Within PBE, Al7 V5 Y1 (Imm2, no. 44) is found to have a magnetic moment of 0.00 Bohr magnetons per atom.
Within PET-OMat-S (machine-learned potential), Al3 Zn5 (F222, no. 22) is found to have a cell volume per atom of 15.7 A^3/atom.
Within PET-OMat-S (machine-learned potential), S2 Sn1 Sr1 (P21/c, no. 14) is found to have an E_f of -1.31 eV per atom.
Ba1 O6 Pb1 Ti2 (Amm2, no. 38) ((001) plane strained biaxially by +0.75%) was studied in PBEsol, where its longest center-to-vertex distance in the Ti coordination polyhedron equals 2.164 Å and its out-of-plane strain normal to (001) equals -0.450 %.
Within PBE, As8 Fe5 La4 (Amm2, no. 38) is found to have a cell volume per atom of 19.5 A^3/atom.
Within non-SCC DFTB (tight binding), O2 Si1 (C2221, no. 20) is found to have a cell volume per atom of 13.9 A^3/atom. Measurements on it find a volume of 15.08 Å³/atom (diffraction).
Within PET-MAD-S 1.6 (machine-learned potential), Hg4 S3 Te1 (Cm, no. 8) is found to have a polycrystalline shear modulus in the Voigt-Reuss-Hill approximation of 12.59 GPa, a Young's modulus E in the Hill approximation of 34.70 GPa, a νH of 0.378, a longitudinal wave velocity of the polycrystalline aggregate of 2.920 km s⁻¹, a transverse wave speed cT in a polycrystalline solid of 1.294 km s⁻¹ and a θD from the mean sound velocity of 142.6 K.
Within PBEsol, Ge3 Ru4 Si1 (R3, no. 146) is found to have a bulk modulus K of 205 GPa.
Al4 In1 P5 (R3m, no. 160) (uniaxial strain ∥ [0001]: -2%) was studied in PBE, where its average transverse strain equals 0.436 %.
Ge1 O8 Si1 Zr2 (C2/m, no. 12) was studied in LDA, where its reciprocal of the direction-averaged inverse hole effective mass equals 1.696 m_e.
Within PBE, Cr6InP4 (P-6m2) is found to have a lattice parameter along the a axis of 7.197 Å and a lattice parameter c of 3.141 Å.
cubic perovskite CaVO3 (under an applied pressure of 9 GPa) was studied in r2SCAN (remark: doubtful), where its largest on-site spin moment equals 0.647 μ_B.